HSE06+BSE run on Sb6TeO12 [R-3] finished: binding energy Eb of the lowest-energy direct exciton = 0.816 eV, photon energy of the first optically allowed exciton resonance = 3.464 eV, BSE refractive index at 589 nm = 2.263
MS-PBEl run on Ru3NiAl4 [I4/mmm], Ru_Ni (q = 0) center, pure-element reservoirs, 32-atom supercell (remark: doubtful: it includes the strain energy of another functional's geometry) finished: energy of formation = 0.35 eV
r2SCAN+D4+SOC run on K2ZnTe2 [C2/c] finished: calculated widest DOS gap near the Fermi level EF = 2.170 eV, calculated electronic gap between occupied and empty levels = 2.170 eV [measured: K2ZnTe2 (Ibam): band gap 3.0 eV (powder, optical)]
HSE06 run on Fe2PdNi6 [C2/m], (001)-oriented surface, slab thickness = 7.1 Å finished: net magnetic moment μ = 1.34 μ_B/atom
rev-vdW-DF2 run on černýite (Cu2CdSnS4), Pd_Sn center, substitution level 1/4 (remark: doubtful: it includes the strain energy of another functional's geometry) finished: substitution energy E_sub = 1.68 eV
optB88-vdW run on double perovskite Ba2LuTaO6, La_Ba center, substitution level 1/8 (remark: doubtful: it includes the strain energy of another functional's geometry) finished: substitution energy E_sub = 1.19 eV
PBEsol run on HfGeO4 [I41/amd] finished: E_form = -2.64 eV per atom
MACE-MPA-0 (machine-learned potential) run on InGa4P2Sb3 [R3m] finished: mean atomic volume = 27.3 Å^3/atom
EAM (force field) run on MoFe2Al [Fm-3m], (110)-oriented surface, slab thickness = 6.1 Å (remark: not the ground state) finished: surface energy γ = 1.62 J m-2
LDA run on ScOCl, I substituting for Cl in a sheet, 1 in 8 (remark: doubtful) finished: ionization potential = 7.27 eV
r2SCAN run on MgAg11Bi4Se16 [I-4m2] finished: lattice constant a = 8.640 angstrom, c-axis length = 24.37 angstrom
HSEsol run on ScZrBi [I4/mmm], Ta_Zr center, substitution level 1/10 finished: density of states within about 0.4 eV of the Fermi energy = 0.721 states/eV per atom
r2SCAN run on Zr2CoNiBi2 [P-4m2] finished: mean atomic volume = 20.0 Å^3/atom
r2SCAN run on BaAg2SiSe2Te2 [Fmm2], Br substituting for Se, 1 in 8 (remark: doubtful) finished: substitution energy E_sub = 0.69 eV
HSE06 run on Sc2Ir2O7 [Fd-3m] (remark: doubtful: the cell isn't fully relaxed) finished: density of states within about 0.4 eV of the Fermi energy = 0.356 states/eV per atom
HISS run on CoTeMoO6, sheet finished: ionization potential = 8.88 eV